DFT results

Task: estimate the DFT (r2SCAN) result for C2 Sc1 Ta1 (space group R-3m, No. 166).
Answer: magnetic moment 0.00 μB/atom

Q: What does DFT (r2SCAN) give for the (112) surface of ZrGa (space group I41/amd)?
A: The surface energy γ is 1.69 J/m2.

Task: estimate the PBE0 result for α-Sr2V2O7 (space group P-1).
Answer: mean atomic volume 14.8 Å3/atom
In experiments on Sr2V2O7 (P41), the volume is 14.50 Å³/atom (diffraction).

Task: estimate the DFT (r2SCAN) result for Mo1 N4 Zn3 (space group Pmn21, No. 31).
Answer: mass density 5.97 g/cc, formation energy ΔEcp relative to the most competing phases -128 meV atom⁻¹ and cohesive energy 4.01 eV per atom

Task: estimate the DFT (r2SCAN) result for CsCu4Se3 (space group P4/mmm).
Answer: mean atomic volume 21.1 Å3/atom

Task: estimate the r2SCAN+rVV10 result for Ga1 Y1 Zn1 (space group P63/mmc, No. 194).
Answer: mass density 6.25 g/cc, formation energy ΔEcp relative to the most competing phases 24 meV atom⁻¹, cohesive energy 3.68 eV per atom and density of states at the Fermi level 0.39 per eV per atom

Task: estimate the DFT (r2SCAN) result for Sn1 Sr2 (space group P42/mnm, No. 136).
Answer: magnetic moment 0.00 μB/atom

Q: What does DFT (r2SCAN) give for LaCuBi2 (space group I4/mmm)?
A: The mass density is 9.57 g/cc, the formation energy ΔEcp relative to the most competing phases is 33 meV atom⁻¹, the cohesive energy is 3.72 eV per atom and the density of states at the Fermi level is 0.27 per eV per atom.

Q: What does r2SCAN+U, scaled to measurement give for F14 Sr4 Zn3 (space group P-62m, No. 189)?
A: The Mn²⁺ emission energy (r2SCAN+U) is 2.01 eV.

Task: estimate the BEEF-vdW result for Cu1 Na1 Nb2 S4 (space group R-3m, No. 166).
Answer: calculated band gap 0.36 eV

Task: estimate the DFT (r2SCAN) result for Ba1 F7 Pa1 (space group P21/m, No. 11).
Answer: ΔHf -4.16 eV per atom

Q: What does DFT (r2SCAN) give for monoclinic cobalt diantimonide (space group P21/c, No. 14)?
A: The mass density is 8.34 g/cc, the formation energy ΔEcp relative to the most competing phases is 36 meV atom⁻¹, the cohesive energy is 3.36 eV per atom and the density of states at the Fermi level is 0.11 per eV per atom.
As measured, CoSb2 (P21/c) has a density of 8.37 g/cm³ (arsenopyrite, 298 K).